Computed values

formula	symmetry	case	theory	calculated band gap [eV]	experimental value
InAl2NAs2	P3m1	-	HSE06	0.00	-
A15 Ta3Pt	-	-	HSE06	0.00	band gap 0 eV (A15, a metal, no gap)
tetragonal Ni2B	No. 140	-	r2SCAN	0.00	band gap 0 eV (metallic, no gap)
monoclinic Li3AgH4S4	No. 3	-	HSEsol	3.84	-
zircon-type ScPO4	I41/amd	-	M11	12.56	band gap 7.2 eV
rhombohedral Lu2NAs	No. 166	-	PBEsol	0.00	-
Pd6AlIn	R-3m	2 + 2 superlattice	HSE06	0.00	-
trigonal Ir3PtCo2	No. 156	-	r2SCAN	0.00	-
Mo2FeCoIr4	Pmmm	2 + 2 superlattice	PBEsol	0.00	-
cubic IrPtAl2	No. 225	periodic 1/1 multilayer	r2SCAN	0.00	-
orthorhombic MoAsP	No. 29	periodic 2/2 multilayer	HSE06	0.00	-
hexagonal ZrTiTe2	No. 187	periodic 3/3 multilayer	HSE06	0.00	-
tetragonal FeRuSi4	No. 123	periodic 1/1 multilayer	HSE06	0.00	-
tetragonal Zr2PtCo3Ge4	No. 115	-	r2SCAN	0.00	-
tetragonal TaMo3	No. 123	-	LDA	0.00	-
trigonal PdTeSe	No. 156	periodic 1/1 multilayer	HSEsol	0.00	-
hexagonal Sc2Al	No. 194	-	rVV10	0.00	-
tetragonal YGe2	No. 141	-	HSE12s	0.00	band gap 0 eV (Cc (tetragonal), a metal, no gap)
tetragonal Rb2CuAuC4	No. 123	periodic 3/3 multilayer	HSE06	2.94	-
cubic perovskite KNbO3	-	-	BEEF-vdW	1.65	-
AlN	F-43m	-	HSE06	4.58	band gap 5.34 eV (zinc blende, indirect)
orthorhombic YZrCoNiAl	No. 25	periodic 1/1 multilayer	HSE06	0.00	-
orthorhombic Cr10SnGe	No. 65	periodic 1/1 multilayer	PBEsol	0.00	-
tetragonal Hf2Ti2Fe3Ir	No. 99	periodic 2/2 multilayer	PBEsol+DMFT	0.00	-